DFT results

Within DFT (PBE), Ge2ZrTiO6 [I4mm, No. 107] (remark: doubtful) is found to have a cell parameter along the c axis of 9.509 Å. tantalum niobium carbide (Ta2NbC3) [P-3m1, No. 164] was studied in SevenNet-0 (machine-learned potential), where its enthalpy of formation equals -0.61 eV per atom. yttrium oxide (Y2O3) [P-421c, No. 114] (biaxial ε∥ = +1.6%, (110) plane) was studied in DFT (r2SCAN), where its average volume per atom equals 18.2 Å³/atom. When unstrained Y2O3 (Ia-3) is measured, the volume is 15.07 Å³/atom (298 K, diffraction). ordered Sn0.1Si0.9 [R3m, No. 160] ([11-20]–[0001] shear strain: +1.5%) was studied in DFT (PBE), where its energy difference ΔE with respect to the unstrained lattice equals 0.673 meV/atom and its tangential stress equals 0.662 GPa. cadmium zinc oxide (CdZn2O3) [P3m1, No. 156] was studied in PET-OMat-S (machine-learned potential), where its average volume per atom equals 13.8 Å³/atom. Within DFT (PBE), yttrium gallium aluminum nitride (Y2Ga2AlN5) [I-4m2, No. 119] is found to have an enthalpy of formation of -0.92 eV per atom. bismuth lead oxide (BiPbO2) [P63/mmc, No. 194] was studied in DFT (PBE), where its DOS near EF (about ±0.2 eV) equals 0.498 states/eV per atom. Within PET-MAD-S 1.6 (machine-learned potential), ordered Sn0.0625Ge0.1875Si0.75 [Cm, No. 8] (+2.4% (100) biaxial strain, out-of-plane dimension fixed) is found to have an energy difference ΔE with respect to the unstrained lattice of 13.94 meV/atom and an average in-plane normal stress (+ tensile, − compressive) of 4.141 GPa. wurtzite AlSb [P63mc] (+2.4% biaxial strain in the (0001) plane, other dimensions held) was studied in CHGNet 0.3.0 (machine-learned potential), where its energy difference ΔE with respect to the unstrained lattice equals 9.134 meV/atom and its average in-plane normal stress (+ tensile, − compressive) equals 1.837 GPa. MnPS3 [C2/m, No. 12] (biaxial ε∥ = -1.5%, (001) plane) was studied in DFT (LDA), where its magnetic moment per atom equals 0.00 μB per atom. Within DFT (PBEsol), SrSi [Cmcm] is found to have an average volume per atom of 26.8 Å³/atom. As measured, it has a volume of 27.64 Å³/atom (diffraction). Within DFT (PBEsol), HfNb5CN5 [P4mm, No. 99] is found to have a ρ_calc of 9.330 g/cm^3, a mean nearest-neighbor separation of 2.170 Å, a lattice parameter a of 3.118 Å, a cell parameter along the c axis of 13.28 Å and an average of the 6 shortest interatomic distances from the Hf site of 2.200 Å. Pb2NbZrO6 [Fm-3m] was studied in r2SCAN+rVV10, where its average volume per atom equals 13.8 Å³/atom. A 2D sheet of zirconium molybdenum oxide (ZrMo2O8) was studied in HSE06@PBE, where its calculated direct band gap equals 5.171 eV. Within DFT (LDA), a 2D sheet of SrBiSe2F is found to have an electron band mass of 0.10 m_0. MgCdCu2O4 [Pm] (+1.2% shear strain between [010] and [100]) was studied in DFT (PBEsol) (remark: doubtful: the cell may not be fully relaxed), where its energy difference ΔE with respect to the unstrained lattice equals 0.069 meV/atom.